According to r2SCAN, cubic ScAgCuIn (space group F4̄3m) has a volume of 18 Å³/atom. At the HSE06 level, tetragonal Mg₂TaPd₃ (space group P4/mmm) shows a volume of 16 Å³/atom. According to r2SCAN, rhombohedral ordered Mo₁.₅W₁.₅Si (space group R32) (superlattice with 1/1 periodicity) has a volume of 15 Å³/atom. At the HSE06 level, anti-Ruddlesden–Popper Ca₄As₂O (space group I4/mmm) shows a volume of 23 Å³/atom. According to SevenNet-0 (machine-learned potential), rhombohedral Sr₃Pb₃Sn₂O₂ (space group R3̄m) (superlattice with 2/2 periodicity) has a volume of 27 Å³/atom. According to SevenNet-0 (machine-learned potential), Eu4As2O (space group I4/mmm) has a volume of 26 Å³/atom. In experiments on it, the volume is 26.57 Å³/atom (diffraction). According to PET-MAD-S 1.6 (machine-learned potential), monoclinic Cd₃Zn₃SeSTe₄ (space group Pm) (superlattice with 1/1 periodicity) has a volume of 29 Å³/atom. According to PET-OMat-S (machine-learned potential), monoclinic CaLaCuSe₃ (space group P2₁/m) has a volume of 26 Å³/atom. According to PBEsol, InBi (space group P21/m) (4 + 4 superlattice) has a volume of 29 Å³/atom. Experimentally, InBi (P4/nmm) has a volume of 29.88 Å³/atom (diffraction). At the rev-vdW-DF2 level, LiTlBr2Cl2 (space group Cm) (1 + 1 superlattice) shows a volume of 26 Å³/atom. According to HSEsol, orthorhombic SrCaIr₂O₆ (space group Amm2) (superlattice with 1/1 periodicity) has a volume of 11 Å³/atom. According to MACE-MPA-0 (machine-learned potential), monoclinic La₂Y₂PTeSe₂ (space group P2/m) (superlattice with 2/2 periodicity) has a volume of 27 Å³/atom. At the HSE12 level, tetragonal Cr₄BC (space group P4/nbm) (superlattice with 1/1 periodicity) shows a volume of 9 Å³/atom. At the PET-OMat-S (machine-learned potential) level, tetragonal Hf₄Fe₃Ir (space group P4/mmm) shows a volume of 16 Å³/atom. At the MACE-MPA-0+D3(BJ) (machine-learned potential) level, orthorhombic Pb₂HfZrO₆ (space group Amm2) (superlattice with 1/1 periodicity) shows a volume of 15 Å³/atom. At the r2SCAN level, tetragonal Cu₂AuGaS₄ (space group I4̄2m) shows a volume of 19 Å³/atom. According to r2SCAN, orthorhombic Ta₃Fe (space group Cmcm) has a volume of 16 Å³/atom. According to PBEsol, orthorhombic NbVFe (space group Pmmn) (superlattice with 2/2 periodicity) has a volume of 13 Å³/atom. According to HSE06, hexagonal Ag₂AlGaO₄ (space group P6̄m2) (superlattice with 2/2 periodicity) has a volume of 12 Å³/atom. At the r2SCAN level, tetragonal CsNaZn₂P₂ (space group P4mm) shows a volume of 24 Å³/atom. At the PBEsol level, trigonal Ag₄PtAu (space group P3̄m1) (superlattice with 1/1 periodicity) shows a volume of 16 Å³/atom. According to PBEsol, cubic CrCu₃ (space group Pm3̄m) (remark: not the ground state) has a volume of 12 Å³/atom. According to PET-OMat-S (machine-learned potential), cubic Laves phase ZrMn₂ has a volume of 14 Å³/atom. At the PBEsol level, tetragonal Ga₂BiSb (space group P4̄m2) (superlattice with 4/4 periodicity) shows a volume of 30 Å³/atom.